Computed values

- erbium iron germanide ErFe3Ge2 (P6/mmm, hexagonal): r²SCAN formation energy per atom -0.31 eV per atom
- strontium lanthanum gallium oxide SrLaGa3O7 (Cmm2, orthorhombic): r²SCAN formation energy per atom -2.67 eV per atom
- intermetallic CoRu3 (P63/mmc, hexagonal): r²SCAN formation energy per atom 0.13 eV per atom
- intermetallic Rb3Pt4Tl4 (I-43m, cubic): r2SCAN+rVV10 formation energy per atom -0.20 eV per atom
- Tm2NiAs2 (P63/mmc): r²SCAN formation energy per atom -1.40 eV per atom
- Ba6PtTi5O18 (P3m1): HSE06 formation energy per atom -2.96 eV per atom
- nickel gold silicide Ni4Au2Si7 (C2/m, monoclinic): r2SCAN+rVV10 formation energy per atom -0.34 eV per atom
- L12 scandium trialuminide: MS2 formation energy per atom -0.46 eV per atom [lab value: formation enthalpy -174 kJ/mol (L12 ordered cubic, 300 K)]
- rhodium zinc boride Rh8Zn5B4 (Cmmm, orthorhombic): r²SCAN formation energy per atom -0.47 eV per atom
- silver zinc indium telluride AgZnInTe3 (C2221, orthorhombic): HSE06+D3 formation energy per atom -0.37 eV per atom
- intermetallic La2NiSn4 (Amm2, orthorhombic): r²SCAN formation energy per atom -0.71 eV per atom
- scheelite-type rubidium pertechnetate (I41/a, tetragonal): HSE06 formation energy per atom -1.67 eV per atom
- NdTa2N4 (Pnma): r²SCAN formation energy per atom -1.42 eV per atom
- MgZnTeS (P3m1): HSE06 formation energy per atom -1.04 eV per atom
- intermetallic CaMg4Zn2 (Cmmm, orthorhombic): r²SCAN formation energy per atom -0.13 eV per atom
- tetragonal scheelite bismuth vanadate (I41/a, tetragonal): r²SCAN formation energy per atom -2.12 eV per atom
- barium niobium oxide Ba4Nb2O9 (P63/m, hexagonal): r²SCAN formation energy per atom -3.15 eV per atom
- barium indium oxide Ba4In2O (I41/amd, tetragonal): r2SCAN+rVV10 formation energy per atom -1.19 eV per atom
- GeMoO2 (P-1, triclinic), non-spin-polarized: r²SCAN formation energy per atom -1.38 eV per atom
- TiPo (P63/mmc, hexagonal): r²SCAN formation energy per atom -0.39 eV per atom
- RbP3O8 (Pc, monoclinic): r²SCAN formation energy per atom -2.26 eV per atom
- lead yttrium oxide PbY2O2 (I4/mmm, tetragonal): PBEsol formation energy per atom -2.63 eV per atom
- Ti3SnC2 MAX phase: r2SCAN+rVV10 formation energy per atom -0.93 eV per atom
- yttrium aluminum silicide Y16AlSi31 (Fmm2, orthorhombic): r²SCAN formation energy per atom -0.55 eV per atom